| Formula | Symmetry | Case | Functional | Remark | Result | experiment |
|---|---|---|---|---|---|---|
| W$_{3}$B$_{4}$ | Immm | - | r²SCAN | - | ΔE$_{f}$ -0.25 eV/atom | - |
| AgCO$_{3}$ | R-3c | (0001) biaxial strain, ε = +1% | r²SCAN | - | DOS near E$_{F}$ (about ±0.2 eV) 0.490 states/eV per atom; elastic strain energy 0.758 meV per atom; average in-plane stress (tensile positive) 1.244 GPa | - |
| Bi$_{4}$As$_{3}$Se | Pm | - | HSE | - | ΔE$_{f}$ -0.04 eV/atom | - |
| hexagonal Gd$_{2}$O$_{3}$ | P-3m1 | strained +3.6% in shear between [11-20] and [1-100] | HSE | doubtful: the k-points may have missed a band edge, or a crossing of bands | calculated bandgap energy 5.47 eV | unstrained Gd2O3 (Ia-3): band gap 5.2 eV |
| CaZrO3 | P4/mbm | - | DFT-LDA | - | ΔE$_{f}$ -3.63 eV/atom | CaZrO3 (Pnma): formation enthalpy -1766.9 kJ/mol (298 K) |
| CsCl-type CsBr | Pm-3m | under biaxial strain of -2.4% in the (110) plane, other dimensions fixed | HSE | - | mean nearest-neighbour (NN) spacing 3.685 Å; shortest Cs–neighbor distance in the first coordination shell 3.685 Å; longest center-to-vertex distance in the Cs coordination polyhedron 3.746 Å | - |
| Sc$_{6}$IrCo$_{5}$ | Cmmm | - | r²SCAN | doubtful; without LO-TO splitting | highest Γ-point phonon frequency 319 1/cm | - |
| Ir$_{3}$Zn$_{4}$ | R-3m | - | GGA-PBEsol | - | calculated bandgap energy 0.00 eV | - |
| Mn$_{6}$S$_{4}$SeTe | Cm | - | r²SCAN | not the ground state | net magnetic moment μ 2.50 μ_B/atom | - |
| γ-Ba$_{4}$Ta$_{2}$O$_{9}$ | P6$_{3}$/m | under an applied pressure of 8 GPa | optPBE-vdW | - | atomic volume 16.6 Å³/atom | Ba4Ta2O9 (P63/m) at ambient pressure: volume 17.83 Å³/atom (diffraction) |
| Nb$_{4}$Ag$_{3}$ | P6/mmm | - | PET-MAD-S 1.6 (machine-learned potential) | - | elastic stiffness constant C$_{44}$ 14.55 GPa; Poisson's ratio (Hill) 0.393; longitudinal wave velocity of the polycrystalline aggregate 4.120 km s⁻¹; transverse wave speed c$_{T}$ in a polycrystalline solid 1.730 km s⁻¹; Debye temperature from elastic constants 223.9 K | - |
| Co5Ni3Fe2 | Amm2 | on the lattice of Co5Ni3Pt2 | r²SCAN | - | net magnetic moment μ 1.69 μ_B/atom | - |
| AuAs$_{3}$O$_{8}$ | C2/m | - | HSE03 | - | calculated direct band gap 1.736 eV | - |
| Fe8Ag | I4/mmm | - | MACE-MPA-0 (machine-learned potential) | - | Hill shear modulus 69.30 GPa; modulus of elasticity (Hill average) 182.2 GPa; elastic stiffness constant C$_{11}$ 219.8 GPa; elastic stiffness constant C$_{12}$ 137.0 GPa; elastic stiffness constant C$_{13}$ 138.8 GPa; elastic stiffness constant C$_{33}$ 206.3 GPa | - |
| Zr6GeP2 | P-62m | - | SevenNet-0 (machine-learned potential) | - | min. optical phonon freq. at Γ (imag. as negative) 82.46 1/cm | - |
| CS$_{2}$ | Pbcn | under an applied pressure of 1 GPa | HSE06+D3 | - | calculated bandgap energy 3.61 eV | - |
| Pb$_{4}$Zn$_{3}$S$_{7}$ | R3m | - | r²SCAN | doubtful: it includes the strain energy of another functional's geometry | ΔE$_{f}$ -0.59 eV/atom | - |
| In2S3 | Pnma | - | rev-vdW-DF2 | - | effective mass of electrons 0.18 m_0 | - |
| CoPd$_{5}$Si$_{3}$ | I-4m2 | - | HSE | - | calculated bandgap energy 0.00 eV | - |
| PdCo$_{2}$Pt$_{5}$Ni$_{2}$ | P2/m | +2% [100] uniaxial strain | HSE | - | calculated bandgap energy 0.00 eV | - |
| Sr$_{2}$Pt$_{3}$Sb$_{4}$ | P-4m2 | - | WC | doubtful: it includes the strain energy of another functional's geometry | ΔE$_{f}$ -0.68 eV/atom | - |
| RhPd$_{3}$ | Cmmm | - | PET-OMat-S (machine-learned potential) | - | ΔE$_{f}$ 0.05 eV/atom | - |
| TiGaCl$_{6}$ | R-3 | - | DFT-LDA | - | elastic stiffness constant C$_{33}$ 93.92 GPa; elastic stiffness constant C$_{44}$ 37.64 GPa; Poisson's ratio (Hill) 0.224; longitudinal wave velocity of the polycrystalline aggregate 5.024 km s⁻¹; transverse wave speed c$_{T}$ in a polycrystalline solid 2.996 km s⁻¹; Debye temperature from elastic constants 363.0 K | - |
| TiRh$_{5}$Ni$_{2}$ | I4/mmm | - | r²SCAN | - | ΔE$_{f}$ -0.29 eV/atom | - |
| ordered Zr$_{0.75}$Hf$_{0.25}$O$_{2}$ | Pmm2 | - | GGA-PBEsol | - | static relative permittivity 52.3 | - |
| Y2FeO4 | I4/mmm | at 4 GPa | r²SCAN | doubtful: the k-mesh, or the interpolation on it, may be too coarse | net magnetic moment μ 0.48 μ_B/atom | - |
| TlScF$_{6}$ | R-3 | - | r²SCAN | - | elastic stiffness constant C$_{33}$ 58.10 GPa; elastic stiffness constant C$_{44}$ 35.01 GPa; Poisson's ratio (Hill) 0.059; longitudinal wave velocity of the polycrystalline aggregate 2.802 km s⁻¹; transverse wave speed c$_{T}$ in a polycrystalline solid 1.918 km s⁻¹; Debye temperature from elastic constants 250.5 K | - |
| β-Li3TaO4 | C2/c | +2% uniaxial strain along [001], other dimensions held | r²SCAN | - | elastic strain energy 2.026 meV per atom; uniaxial stress (tension positive) 4.229 GPa | - |
| SnY$_{4}$S$_{7}$ | P-3m1 | - | rev-vdW-DF2 | - | effective mass of electrons 0.43 m_0 | - |
| W2Co3Cu | R-3m | on the lattice of Nb2Co3Cu | HSE | - | DOS near E$_{F}$ (about ±0.2 eV) 0.398 states/eV per atom; spin polarization near the Fermi level -34.92 %; maximum spin magnetic moment on a single atom 2.229 Bohr magnetons | - |
| delafossite ScCuO$_{2}$ | R-3m | under biaxial strain of +4.5% in the (11-20) plane, other dimensions fixed | r²SCAN | - | effective mass of electrons 0.69 m_0 | - |
| Ti$_{5}$CuAl$_{4}$ | P4/mmm | - | r²SCAN | - | ΔE$_{f}$ -0.38 eV/atom | - |